Within HSE06, hexagonal LaGaAl (P-6m2, no. 187) (remark: without LO-TO splitting) is found to have a highest zone-center phonon of 335 cm-1.

monoclinic LiVSe3 (Cm, no. 8) was studied in r2SCAN (remark: without LO-TO splitting), where its highest zone-center phonon equals 420 cm-1.

tetragonal Al4PAs2Sb (P-4m2, no. 115) was studied in PET-OMAD-S (machine-learned potential) (remark: without LO-TO splitting), where its highest zone-center phonon equals 411 cm-1.

In5AlP4Sb2 (P3m1) (+0.75% uniaxial strain along [1-100]) was studied in SevenNet-l3i5 (machine-learned potential) (remark: without LO-TO splitting), where its highest zone-center phonon equals 408 cm-1.

cubic IrRhCdPb (F-43m, no. 216) (in the IrRhCdGa lattice) was studied in PET-OMat-S (machine-learned potential) (remark: without LO-TO splitting), where its highest zone-center phonon equals 210 cm-1.

Within r2SCAN, cubic CuLi (Pm-3m, no. 221) (in the PdLi lattice) (remark: doubtful; without LO-TO splitting) is found to have a highest zone-center phonon of 367 cm-1.

Within HSE06, trigonal Na2Mg2Si2O7 (P-31m, no. 162) (remark: without LO-TO splitting) is found to have a highest zone-center phonon of 1110 cm-1.

trigonal KSrBiBr6 (P312, no. 149) was studied in PBEsol (remark: without LO-TO splitting), where its highest zone-center phonon equals 157 cm-1.

tetragonal ZnSiBi2 (I-42d, no. 122) was studied in PET-OMat-S (machine-learned potential) (remark: without LO-TO splitting), where its highest zone-center phonon equals 287 cm-1.

orthorhombic BaCu4As2 (Cmmm, no. 65) was studied in HSE06 (remark: without LO-TO splitting), where its highest zone-center phonon equals 246 cm-1.

tetragonal Ta2CuAl (I4/mmm, no. 139) was studied in PBEsol (remark: without LO-TO splitting), where its highest zone-center phonon equals 364 cm-1.

Within HSE06, tetragonal MgCd2Zn2Se5 (I-4m2, no. 119) (in the MgHg2Zn2Se5 lattice) (remark: without LO-TO splitting) is found to have a highest zone-center phonon of 316 cm-1.

Within MACE-MPA-0 (machine-learned potential), RhCuAl2 (P63mc) (remark: without LO-TO splitting) is found to have a highest zone-center phonon of 359 cm-1.

cubic BiTe (Fm-3m, no. 225) was studied in LDA (remark: without LO-TO splitting), where its highest zone-center phonon equals 105 cm-1. As measured, BiTe (P-3m1) has a highest zone-centre phonon of 128 cm⁻¹ (film, Raman at room temperature).

Within PET-OMat-S (machine-learned potential), monoclinic Nb2Re3 (C2/m, no. 12) (remark: without LO-TO splitting) is found to have a highest zone-center phonon of 244 cm-1.

trigonal SnGeSi4 (P3m1, no. 156) (+1.6% uniaxial strain parallel to [0001]) was studied in r2SCAN (remark: without LO-TO splitting), where its highest zone-center phonon equals 481 cm-1.

tetragonal V2Sn (I4/mmm, no. 139) ((100) biaxial strain, ε = +1%) was studied in HSE06 (remark: without LO-TO splitting), where its highest zone-center phonon equals 294 cm-1.

tetragonal ordered PdS0.5Se0.5 (P-4m2, no. 115) was studied in PBEsol (remark: without LO-TO splitting), where its highest zone-center phonon equals 386 cm-1.

trigonal Cd5ZnS4Te2 (P3m1, no. 156) was studied in PET-OMat-S (machine-learned potential) (remark: without LO-TO splitting), where its highest zone-center phonon equals 295 cm-1.

tetragonal AgAlSnS4 (I-4, no. 82) (in the AgAlSnSe4 lattice) was studied in r2SCAN (remark: without LO-TO splitting), where its highest zone-center phonon equals 402 cm-1.

rhombohedral MgGa2 (R-3m, no. 166) was studied in LDA (remark: without LO-TO splitting), where its highest zone-center phonon equals 281 cm-1.

GaAl2BSb4 (P3m1) was studied in PET-MAD-S 1.6 (machine-learned potential) (remark: without LO-TO splitting), where its highest zone-center phonon equals 535 cm-1.

Cu2Ag3 (C2/m) was studied in PBEsol (remark: without LO-TO splitting), where its highest zone-center phonon equals 193 cm-1.

Within PET-OMat-S (machine-learned potential), La2CuZnAl6 (P4mm) (remark: without LO-TO splitting) is found to have a highest zone-center phonon of 339 cm-1.

Within PBEsol, orthorhombic Ba2Au3Si (Pmm2, no. 25) (remark: without LO-TO splitting) is found to have a highest zone-center phonon of 318 cm-1.

trigonal Sn2PtS6 (P-3m1, no. 164) (in the Sn2PtSe6 lattice) was studied in r2SCAN+rVV10 (remark: without LO-TO splitting), where its highest zone-center phonon equals 334 cm-1.

Within r2SCAN, rhombohedral K2NaAg3Sb2 (R-3m, no. 166) (remark: without LO-TO splitting) is found to have a highest zone-center phonon of 200 cm-1.

trigonal Ga3N2As (P3m1, no. 156) ((10-10) biaxial strain, ε = -2%) was studied in PBEsol (remark: without LO-TO splitting), where its highest zone-center phonon equals 643 cm-1.

Within PET-OMAD-S (machine-learned potential), NbMoN (Pmn21) (remark: without LO-TO splitting) is found to have a highest zone-center phonon of 599 cm-1.

Within r2SCAN, rhombohedral Ni5Pb (R32, no. 155) (in the Pd5Pb lattice) (remark: doubtful; without LO-TO splitting) is found to have a highest zone-center phonon of 177 cm-1.

Within r2SCAN, monoclinic Li2ZnSnSeTe3 (Cm, no. 8) (remark: without LO-TO splitting) is found to have a highest zone-center phonon of 351 cm-1.

Within SevenNet-l3i5 (machine-learned potential), monoclinic RhCuTe4 (P2/m, no. 10) (+1.6% uniaxial strain parallel to [100]) (remark: without LO-TO splitting) is found to have a highest zone-center phonon of 187 cm-1.